Computed values

At the TM level, Mn₆BGe₂ (P-62m) shows a net spin moment of 1.9 μ_B/atom. According to HSE12s, FeGaO4 (I41md) (+0.8% biaxial strain in the (001) plane) has a max. atomic spin moment m_s of 3.175 Bohr magnetons. According to HISS, InIr₄Ca₂Ge₃ (P-4m2) (uniaxially strained by -1.2% along [001]) has an electronic DOS in a window of about ±0.2 eV centered on the Fermi energy of 0.306 states/eV per atom, an E_strain of 0.470 meV per atom and a uniaxial stress (tension positive) of -1.075 GPa. At the PET-OMat-S (machine-learned potential) level, ordered Sn₀.₃₇₅Ge₀.₆₂₅ (P-43m) shows a formation energy per atom of 0.0 eV/atom. At the rSCAN level, B₅AlN₄P₂ (R3) (under biaxial strain of -0.5% in the (0001) plane) shows an electron band mass of 0.66 m_0. According to r2SCAN meta-GGA, NaLuRhSb (P4222) has an electronic DOS in a window of about ±0.4 eV centered on the Fermi energy of 0.343 states/eV per atom and an energy relative to the F-43m ordering of 177.9 meV per atom. According to DFT (PBEsol), Rb₂SCl₄ (I4/mmm) has an ε_s of 7. According to r2SCAN meta-GGA, Zn₅Cd₂S₇ (R3m) has an electron band mass of 0.18 m_0. According to WC, iron disilicide (FeSi₂) (Cmce) has a hole effective mass m_h* harmonically averaged over directions of 0.247 m_0. Experimentally, it has a hole mass of 0.9 m_e (multi-band fit to Udono's measured conductivity). According to DFT (PBEsol), Bi₂Zn (P-3m1) (remark: doubtful: the cells may differ in a second way, such as a distortion that only some of them made, so their differences needn't come from the stated change) has an electronic DOS in a window of about ±0.2 eV centered on the Fermi energy of 0.510 states/eV per atom. According to DFT (PBEsol), ZnNi₆Mn (P4/mmm) has a mean atomic volume of 11 Å^3/atom. According to DFT (PBEsol), Ru₂Ta (P6₄22) has a mean atomic volume of 15 Å^3/atom. At the MS-B86bl level, W3Cr3C2N4 (P3m1) shows a net spin moment of 0.6 μ_B/atom. At the r2SCAN meta-GGA level, Cu₃FeTa₄ (Pmmm) shows a calculated energy gap of 0.0 eV. At the MACE-MPA-0 (machine-learned potential) level, Cu₂BaS₄ (I4₁/a) shows a lowest zone-centre optic mode frequency (negative when imaginary) of 37.30 cm⁻¹. At the HSE06+D3(BJ) level, C7H12Cl6N6O6 (C2) (at 1 GPa) (remark: without LO-TO splitting) shows a highest-frequency Γ mode without LO–TO splitting of 3822 cm⁻¹. At the optPBE-vdW level, RuCuO3 (R-3) shows an electronic DOS in a window of about ±0.2 eV centered on the Fermi energy of 0.843 states/eV per atom. At the PET-MAD-S 1.6 (machine-learned potential) level, AuCuIn2Bi4 (P3m1) shows a formation energy per atom of 0.0 eV/atom. At the r²SCAN+rVV10+SOC level, C9Fe3O9Te2 (P-1) (at 1 GPa) shows a calculated energy gap of 1.9 eV. According to HSE06 hybrid DFT, HgK₂SiSSe₃ (Cm) has a strong-absorption onset (α = 10 μm⁻¹) of 2.897 eV, a reflectance at 589 nm of 17.81 %, a refractive index at 589 nm of 2.460, a 589 nm extinction coefficient of 0.003, a refractive index at 193 nm of 2.117 and a 193 nm extinction coefficient of 1.047. At the r2SCAN meta-GGA level, ordered Mg₀.₂₅Hg₀.₇₅S (R3m) (under biaxial strain of +3% in the (11-20) plane) shows a strain perpendicular to the (11-20) plane of -2.954 %. According to r²SCAN+rVV10, W3B4 (Immm) has an electronic DOS in a window of about ±0.2 eV centered on the Fermi energy of 0.357 states/eV per atom. At the r²SCAN+D3(BJ)-ATM level, AlSr₂BaO₄F (I4/mcm) shows a hole effective mass m_h* harmonically averaged over directions of 1.914 m_0. At the HSE06+BSE level, RbI (R3m) shows an E_b^exc of the direct-exciton ground state of 0.676 eV, an excitation energy of the lowest-lying bright excitonic state of 3.983 eV and a RI at 589 nm (incl. excitons) of 1.898. Measurements on RbI (Fm-3m) find an exciton binding energy of 0.5 eV (from Wannier series, n=1 and 2 lines, optical exciton series). Measurements on RbI (cubic, Fm-3m) find a refractive index of 1.6474 (at 589 nm, 298 K). At the optPBE-vdW level, germanium(IV) oxide (GeO₂) (I4/m) shows an electron band mass of 0.33 m_0. At the HSE12s level, Nb₇Ta₂ (C2/m) shows a calculated energy gap of 0.0 eV. According to r²SCAN+D3(BJ), C₆H₁₁NO₂ (P-1) (uniaxially strained by +1% along [010]) has a mean atomic volume of 8 Å^3/atom. Measurements on unstrained C6H11NO2 (P-1) find a volume of 8.07 Å³/atom (293 K, diffraction). At the r2SCAN meta-GGA level, KRb₂As (P6₃/mmc) (under biaxial strain of -0.5% in the (0001) plane) shows an E_strain of 0.240 meV per atom and a mean in-plane stress (negative in compression) of -0.170 GPa. According to revPBE0, InPS3 (Immm) has a strong-absorption onset (α = 10 μm⁻¹) of 3.972 eV, a reflectance at 589 nm of 17.64 %, a refractive index at 589 nm of 2.449, a 589 nm extinction coefficient of 0.000, a refractive index at 193 nm of 2.811 and a 193 nm extinction coefficient of 1.872. At the r2SCAN meta-GGA level, PbTlBr₃ (Pnma) shows a mean atomic volume of 34 Å^3/atom. At the mBEEF level, PdCo₃ (P-6m2) (same cell size and shape as Co₃Ni) shows a calculated energy gap of 0.0 eV. According to r2SCAN meta-GGA, Sr2PbO4-type dicadmium stannate has a bulk modulus B_0 of 156 GPa.